When tetragonal HgZnSSe [P4/mmm] is calculated with SCAN (remark: doubtful: it includes the strain energy of another functional's geometry), the ΔE$_f$ is -0.24 eV atom⁻¹. When Ba2Ag2CTe [P-6m2] is calculated with LAK (remark: doubtful: it includes the strain energy of another functional's geometry), the ΔE$_f$ is 0.03 eV atom⁻¹. We ran rev-vdW-DF2 on trigonal Hg$_3$SeTe$_2$ [P3m1] (remark: doubtful: it includes the strain energy of another functional's geometry) and found that its ΔE$_f$ is -0.07 eV atom⁻¹. When rhombohedral Li$_2$NbAsO$_6$ [R$\bar{3}$] is calculated with WC (remark: doubtful: it includes the strain energy of another functional's geometry), the ΔE$_f$ is -2.06 eV atom⁻¹. Experiment gives Mg2SiO4 (forsterite, Pnma) a formation enthalpy of -512.9 kcal/mol (298 K). We ran LDA on Mg2SiO4 [I4/mmm] and found that its ΔE$_f$ is -2.72 eV atom⁻¹. When trigonal Cr$_{13}$CoP$_6$ [P3m1] is calculated with PBE, the ΔE$_f$ is -0.34 eV atom⁻¹. In the lab, SiC (P63mc) shows a formation enthalpy of -66.6 kJ/mol (4H). When 4H-silicon carbide [P6$_3$mc] (starting from P63mc structure 2) is calculated with PET-OMat-S (machine-learned potential) (remark: doubtful: it includes the strain energy of another functional's geometry), the ΔE$_f$ is -0.26 eV atom⁻¹. As measured, MoSi2 (I4/mmm) has a formation enthalpy of -131 kJ/mol (298 K, thermochemical tables). When C11b molybdenum disilicide is calculated with PBEsol, the ΔE$_f$ is -0.61 eV atom⁻¹.